Computed values

Within SevenNet-l3i5 (machine-learned potential), monoclinic Pb₃CdSeTe₃ in Cm is found to have a polycrystalline shear modulus in the Voigt-Reuss-Hill approximation of 17.36 GPa, a Young's modulus (Voigt–Reuss–Hill average) of 45.32 GPa, a Poisson's ratio (Voigt–Reuss–Hill average) of 0.306, an aggregate compressional wave velocity V_P of 2.839 km/s, a v_t (polycrystal) of 1.502 km/s and an elastic-constant Debye temperature T_D of 157.0 K. Within PBEsol+DMFT, FeRh2S4 in I41/amd is found to have a long-time d-shell moment in the paramagnet (maximum over sites) of 0.637 Bohr magnetons and a maximum equal-time d-shell moment of 1.926 Bohr magnetons. Phosphorus on the oxygen site (site 1 of 3) in a sheet of AsO₂ (1 of 16 replaced) was studied in r2SCAN (remark: doubtful), where its electron affinity (EA) equals 6.06 eV. Within PBEsol, sodium on the silicon site in trigonal Co₂AlSi₂ in P3̄m1 (16.7% Na doping) is found to have a density of electronic states g(E) within roughly 0.4 eV on either side of the Fermi level of 0.573 states/eV per atom. Within LDA, trigonal CaMn₂Sb₂(112̄0) in P3̄m1 (slab thickness = 6.3 Å) (remark: not the ground state; doubtful: it includes the strain energy of another functional's geometry) is found to have a γ_surf of 0.79 J m⁻². Within MS0, hexagonal Ca₂AgAuAs₂(112̄0) in P6̄m2 (slab thickness = 8.8 Å) is found to have an ionisation energy of 4.08 eV. A neutral Pt vacancy (site 2 of 5) in Pt5S4Se5Te in P3m1 (45-atom cell) was studied in optB88-vdW, where its density of electronic states g(E) within roughly 0.4 eV on either side of the Fermi level equals 0.315 states/eV per atom. cubic Ir₂NiGa in Fm3̄m was studied in r2SCAN, where its density of electronic states g(E) within roughly 0.4 eV on either side of the Fermi level equals 0.648 states/eV per atom, its electron spin polarization in an energy window around E_F equals -54.16 % and its max. atomic spin moment m_s equals 1.072 Bohr magnetons. Within PBEsol, cubic CaSn₃Se₄ in Pm3̄m is found to have a bulk modulus B_0 of 55 GPa. A sheet of Ga2SeS in R3m (3 layers) was studied in LDA (remark: doubtful), where its electron affinity (EA) equals 3.95 eV. monoclinic Sr₄Cu₁₅AgAs₈ in Cm was studied in SOGGA11, where its density of electronic states g(E) within roughly 0.4 eV on either side of the Fermi level equals 0.240 states/eV per atom. CeRu2CP in Cmcm was studied in PET-OMat-S (machine-learned potential), where its volume equals 15.1 Å³ per atom. The (100) surface of LaCuIn3 in I4mm (4.5 Å film) was studied in PBEsol, where its vacuum work function equals 4.12 eV. Li substituting for Pd in Pd3Au3Ga2 in P-62m (1 in 9) was studied in EV93, where its density of electronic states g(E) within roughly 0.4 eV on either side of the Fermi level equals 0.372 states/eV per atom. Within PBEsol, silver on the palladium site in rhombohedral Y₃Pd₂Al₇ in R3̄m (1 of 8 replaced) is found to have a density of electronic states g(E) within roughly 0.4 eV on either side of the Fermi level of 0.486 states/eV per atom. Within r2SCAN, a neutral Ga vacancy (site 2 of 3) in Ga3BN2As2 in Cm (32-atom cell) is found to have a density of electronic states g(E) within roughly 0.4 eV on either side of the Fermi level of 0.183 states/eV per atom. Within HSE06, triclinic Cd₄GaP₇ in P1 (near configuration) is found to have an a of 7.732 angstrom, a b of 7.491 angstrom, a lattice constant c of 9.985 angstrom and a closest separation of the Ga atom pair of 2.464 angstrom. cubic V₃Si in Fm3̄m was studied in PBEsol, where its volume equals 12.6 Å³ per atom. Experimentally, V3Si (Pm-3n) has a volume of 13.03 Å³/atom (diffraction). Rb2TeO2F4 in I4/m was studied in HSE06, where its calculated largest energy gap near the Fermi level equals 5.338 eV and its calculated energy of the lowest unoccupied state relative to the highest occupied state equals 5.338 eV. Within r2SCAN, tin on the aluminum site (site 2 of 5) in tetragonal RuPt₂Ni₂Al₅ in P4mm (4% Sn doping) is found to have a density of electronic states g(E) within roughly 0.4 eV on either side of the Fermi level of 0.355 states/eV per atom. Within HSE06, rock-salt PbPo(1 1 0) (slab thickness = 13.9 Å) is found to have a calculated bandgap energy of 0.82 eV. Within r2SCAN, orthorhombic Mg₃La₂YAg₃ in Amm2 is found to have a heat of formation of -0.28 eV per atom. Silicon on the gallium site (site 2 of 3) in orthorhombic Sr₂Pt₃AuGa₄ in C222 (1 of 12 replaced) was studied in r2SCAN, where its energy of substitution equals -0.01 eV. Within HSE06, trigonal LuAgTe₂(101̄0) in P3̄m1 (slab thickness = 11.1 Å) is found to have a calculated direct gap E_g,dir of 1.452 eV. LN-type ZnSnO₃ was studied in LDA, where its volume equals 11.0 Å³ per atom. Within r2SCAN, the (101) surface of SrRhGa in P4/nmm (15.0 Å film) is found to have a γ_surf of 1.06 J m⁻². Within r2SCAN, a neutral niobium antisite on the zirconium site in rhombohedral ZrNb₂N₃ in R32 (48-atom cell, chemical potentials of the pure elements) is found to have a formation enthalpy of 1.07 eV. A slab cut parallel to the (010) plane of Hf₂ZrIn₃ (~13 Å thick ({110} of the parent tetragonal lattice), outermost In replaced by Cd) was studied in r2SCAN, where its density of electronic states g(E) within roughly 0.2 eV on either side of the Fermi level equals 0.803 states/eV per atom. A neutral titanium antisite on the zirconium site in orthorhombic HfZr₂Ti₂N₅ in Immm (calculated in a cell of 50 atoms) was studied in PBEsol, where its density of electronic states g(E) within roughly 0.4 eV on either side of the Fermi level equals 0.401 states/eV per atom. Within SG4, nickel on the vanadium site in rhombohedral Zr₂TiVN₄ in R3m (1 of 4 replaced) (remark: doubtful: the cells may differ in a second way, such as a distortion that only some of them made, so their differences needn't come from the stated change) is found to have a density of electronic states g(E) within roughly 0.4 eV on either side of the Fermi level of 0.440 states/eV per atom. Within r2SCAN+D3(BJ), a neutral platinum antisite on the titanium site in trigonal TiPt₂S₂Se₄ in P3̄m1 (calculated in a cell of 36 atoms) is found to have an average outward displacement of the defect's nearest neighbors of -0.035 angstrom and a largest host-atom relaxation distance of 0.035 angstrom. Within r2SCAN, the (110) surface of Mn2Fe3Pt2Ni3 in P4mm (3.7 Å film) (remark: not the ground state; doubtful) is found to have an electron spin polarization in an energy window around E_F of -56.79 %.